Computed values

In experiments on SF6 (Im-3m), a = 5.89 Å (190 K, neutron powder diffraction). At the HSE06+D3 level, bcc sulphur hexafluoride in Im-3m (remark: doubtful: two programs disagree under rev-vdW-DF2) shows an a-axis length of 5.768 Å.
According to DFT-PBEsol, TiMo3N4 in P2/m (+1.5% biaxial strain in the (001) plane) has a mean atomic volume of 9.9 Å³/atom.
At the DFT-r2SCAN level, Ni₃YSi₂ in P6/mmm shows a density of 6.468 g/cm³, a mean nearest-neighbour distance of 2.436 Å, an a-axis length of 5.158 Å, a c-axis lattice parameter of 3.579 Å and a ⟨dNN⟩ (Ni site, 4-fold coordination) of 2.328 Å.
According to WC, ZnCuAs in P6₃mc has a mean atomic volume of 17.6 Å³/atom.
According to DFT-PBEsol, Ni₂PdRhGe₂ in P4mm (under uniaxial strain of +1.5% in the [100] direction) has an average DOS within approximately ±0.2 eV of the Fermi level of 0.398 states/eV per atom, a ΔE vs. the undeformed cell of 0.833 meV per atom and a uniaxial stress σ (positive in tension) of 1.417 GPa.
At the PBEsol+SOC level, MoHf₂SiC₄ in P3m1 shows an average DOS within approximately ±0.2 eV of the Fermi level of 0.367 states/eV per atom.
According to DFT (LDA), PdFeSe₄ in C2/m (120° spiral spin structure) has a largest local spin magnetic moment μ_spin of 1.204 μB.
At the rev-vdW-DF2 level, TaMo3SSe7 in Pm shows a mean atomic volume of 20.5 Å³/atom.
In experiments on unstrained InF3 (R-3c), the band gap is 8.2 eV. According to PBE0@PBE, indium(III) fluoride in R-3c (under biaxial strain of -3% in the (0001) plane) has a computed VBM–CBM gap of 7.18 eV.
According to r2SCAN0, C₁₂H₄Br₄O₂ in P2₁/c (at a pressure of 4 GPa) has a computed minimum direct band gap of 2.222 eV.
At the DFT (LDA) level, IrCdCsCl₆ in P312 (remark: doubtful: it includes the strain energy of another functional's geometry) shows a ΔEf of -1.24 eV atom⁻¹.
According to DFT-r2SCAN, La3BiSe2 in P-3m1 (at 1.5 GPa) has an a-axis length of 4.425 Å, a c-axis lattice parameter of 10.76 Å, a density of 7.135 g/cm³, a mean nearest-neighbour distance of 3.095 Å, a smallest first-neighbour distance of bismuth of 3.233 Å and a longest Bi–X distance (X = first-shell neighbor) of 3.233 Å.
At the DFT-r2SCAN level, Zr₇C₃N₄ in R-3m (under uniaxial strain of -0.5% in the [11-20] direction) shows a mean atomic volume of 12.5 Å³/atom.
At the rVV10 level, C₃₀H₁₈ in P2₁/c (at a pressure of 4 GPa) shows an effective mass of electrons of 1.52 m_0.
According to DFT-PBEsol, ZnNiO2 in R3m (spins up-down-up-down) (remark: doubtful) has an energy relative to the FM-initialized state of 99.48 meV per Ni atom.
According to DFT-r2SCAN, VNbCaO₆ in P-1 (ordered P-1 structure with 67% unlike-atom pairs) has a ΔEf of -3.00 eV atom⁻¹.